Simulation summary

1. marcasite-type RuP2 (Pnnm): r2SCAN0 heat of formation -0.89 eV per atom
2. In(OH)3 (R-3, no. 148): revTPSS heat of formation -1.15 eV per atom [expt.: In(OH)3 (cubic, Im-3): formation enthalpy = -916 kJ/mol]
3. cubic elpasolite Cs2KMnF6: r2SCAN meta-GGA heat of formation -3.05 eV per atom
4. Li2SiO3 (Cmc21): DFT (PBEsol) heat of formation -2.59 eV per atom [expt.: formation enthalpy = -2.8469 eV/atom (298 K)]
5. zincblende InP (F-43m, no. 216): DFT (PBEsol) heat of formation -0.21 eV per atom [expt.: formation enthalpy = -88.7 kJ/mol (298 K)]
6. spinel CuRh2S4 (Fd-3m): B3LYP heat of formation -0.58 eV per atom
7. Heusler Co2TiSn, with r2SCAN cell and atomic positions: RPA (remark: from ferromagnetic hcp Co, hcp Ti and white Sn) heat of formation -0.37 eV per atom [expt.: formation enthalpy = -154 kJ/mol (powder, 298 K, high-temperature direct synthesis calorimetry)]
8. NiPS3 (C2/m, no. 12): PBE0 heat of formation -0.56 eV per atom